Task: estimate the DFT-LDA result for trigonal Sn₂Mo₂S₇Se (space group P3m1, #156).
Answer: density of states within about 0.4 eV of the Fermi level 0.206 states/eV per atom

Q: What does HSE06@PBE give for monoclinic GeSiO₄ (space group P2₁, #4) (under uniaxial strain of +1.5% in the [100] direction)?
A: The calculated band gap is 6.09 eV.

Task: estimate the PET-MAD-S 1.6 (machine-learned potential) result for cubic tin ditelluride (SnTe₂) (space group Fd3̄m, #227) (-3% (001) biaxial strain).
Answer: volume 32.7 Å³ per atom

Task: estimate the GFN1-xTB (tight binding) result for orthorhombic AlB₃P₄ (space group Pmm2, #25) (under 1.5 GPa pressure).
Answer: volume 17.3 Å³ per atom

Task: estimate the GFN1-xTB (tight binding) result for orthorhombic WMo₃S₈ (space group Pmm2, #25) (remark: doubtful: it relaxed to a cell whose proportions differ from the given one's by over 8%).
Answer: lowest optical phonon at the zone centre (negative if imaginary) 21.80 cm⁻¹

Q: What does r2SCAN+D3(BJ) give for monoclinic bismuth disulfide (BiS₂) (space group C2/m, #12)?
A: The shortest distance from Bi to another atom is 2.616 Å.

Q: What does GGA-PBE give for tetragonal PbRu₂SnO₆ (space group P4/mmm, #123) (remark: doubtful: it includes the strain energy of another functional's geometry)?
A: The formation energy is -0.76 eV per atom.

Task: estimate the PET-OMat-S (machine-learned potential) result for tetragonal MgZnO₂ (space group P4/mmm, #123) (under uniaxial strain of -1.5% in the [110] direction).
Answer: energy relative to the unstrained cell 1.194 meV/atom and uniaxial stress, positive in tension -2.606 GPa

Q: What does GGA-PBE give for trigonal HgZnS₂ (space group P3m1, #156)?
A: The volume is 23.4 Å³ per atom.

Measurements on MgGeN2 (Pna21) find a band gap of 4.28 eV (film, optical transmittance).
Task: estimate the HSE result for MgGeN2 (space group P3m1).
Answer: calculated smallest direct gap 1.283 eV

In the lab, unstrained BaTiO3 (P4mm) shows a band gap of 3.1 eV (bulk).
Task: estimate the GW (G₀W₀@LDA) result for rhombohedral barium titanate (+2.4% (0001) biaxial strain).
Answer: calculated band gap 4.44 eV

Task: estimate the GGA-PBE result for Ba2MgCl4I2 (space group I4/mmm) (at 0.5 GPa).
Answer: volume 38.3 Å³ per atom

Task: estimate the GGA-PBEsol result for tetragonal Cs₃MgBr₅ (space group I4/mcm, #140) (remark: doubtful).
Answer: hole mass (harmonic mean over directions) 2.370 m_e

Q: What does mBJ give for LaScNb2O8 (space group I-4) (remark: doubtful)?
A: The hole mass (harmonic mean over directions) is 2.093 m_e.

Q: What does PET-MAD-S 1.6+D3(BJ) (machine-learned potential) give for monoclinic indium monosulfide (InS) (space group C2/m, #12)?
A: The shear modulus (Hill average) is 20.16 GPa, the Young's modulus (Hill average) is 50.86 GPa and the Poisson's ratio (Hill average) is 0.262.

Q: What does GGA-PBEsol give for MnRuP2 (space group P21/m) (-4.5% biaxial strain in the (100) plane, other dimensions held)?
A: The density of states within about 0.2 eV of the Fermi level is 0.376 states/eV per atom, the energy relative to the unstrained cell is 95.98 meV/atom and the mean in-plane stress, positive in tension is -31.44 GPa.

In the lab, unstrained BeO (P63mc) shows a static permittivity of 6.7 (at 1 GHz).
Q: What does GGA-PBEsol give for alpha-beryllium oxide (under uniaxial strain of -3% in the [0001] direction)?
A: The static dielectric constant is 6.9.

Q: What does GGA-PBEsol give for trigonal K₂AgBr₃ (space group P3̄m1, #164) (constrained to the K₂AgCl₃ lattice)?
A: The static dielectric constant is 5.7.

Q: What does vdW-DF-cx give for B4 magnesium selenide?
A: The shear modulus (Hill average) is 14.20 GPa, the Young's modulus (Hill average) is 38.58 GPa, the elastic constant C11 is 65.89 GPa, the elastic constant C12 is 39.49 GPa and the elastic constant C13 is 33.35 GPa.

As measured, unstrained LiH (Fm-3m) has a density of 0.78 g/cm³ (288 to 293 K). As measured, unstrained LiH (NaCl type, Fm-3m) has a = 4.086 Å.
Task: estimate the GGA-PBEsol result for LiH (space group Fm-3m) (+1.6% uniaxial strain along [111]).
Answer: lattice constant a 3.993 Å, density 0.830 g/cm³, mean distance to the nearest neighbour 1.996 Å, shortest distance from H to its first shell of neighbours 1.996 Å, longest distance from H to its first shell of neighbours 1.996 Å and mean transverse strain -0.057 %

Q: What does SevenNet-0+D3(BJ) (machine-learned potential) give for rhombohedral LiKTa₂O₆ (space group R3, #146)?
A: The volume is 12.3 Å³ per atom.

Task: estimate the GGA-PBE result for Rb2CdHfSe4 (space group P-6m2) (+1.5% biaxial strain in the (0001) plane, other dimensions held).
Answer: energy relative to the unstrained cell 3.178 meV/atom and mean in-plane stress, positive in tension 0.954 GPa

Q: What does PET-OMat-S (machine-learned potential) give for orthorhombic ZrNb₂TaSi₈ (space group C222, #21)?
A: The formation energy is -0.52 eV per atom.

Q: What does GGA-PBEsol give for tetragonal ZrSi₃ (space group I4/mmm, #139) (remark: doubtful: it includes the strain energy of another functional's geometry)?
A: The formation energy is -0.30 eV per atom.